Simulation summary

crystal	symmetry	case	functional	remark	result	experiment
TmNiAs	F-43m	-	r2SCAN meta-GGA	-	volume per atom 18.2 A^3/atom	-
matlockite (PbFCl)	P4/nmm	-	DFT (PBEsol)	-	volume per atom 20.7 A^3/atom	volume = 20.31 Å³/atom (diffraction)
CsLaTi2S6	P-6m2	pressurized to 1.5 GPa	DFT (PBEsol)	-	lattice constant a 6.507 Å; lattice constant c 5.620 Å; calculated density 4.513 g cm⁻³; mean nearest-neighbour (NN) spacing 2.566 Å; smallest first-neighbour distance of sulfur 2.385 Å; maximum first-shell bond length around sulfur 2.408 Å	-
TiSi	Pm-3m	-	DFT (PBEsol)	-	volume per atom 14.6 A^3/atom	-
Cu2Cd2N	P4/mmm	pressurized to 1.5 GPa	r2SCAN meta-GGA	-	relative volume change -2.297 %	-
ordered In0.5Al0.5Sb	Cm	at the lattice parameters of InGaSb2	AM05	doubtful	avg. Fermi velocity vF 8.911 10⁵ m/s	-
RuNiCu	Fmm2	pressurized to 10 GPa	PET-OMAD-S (machine-learned potential)	-	volume per atom 11.5 A^3/atom	-
VMoO5	I4mm	pressurized to 5 GPa	PET-OMat-S (machine-learned potential)	-	volume per atom 16.3 A^3/atom	VMoO5 (P4/n) at ambient pressure: volume = 13.30 Å³/atom (diffraction)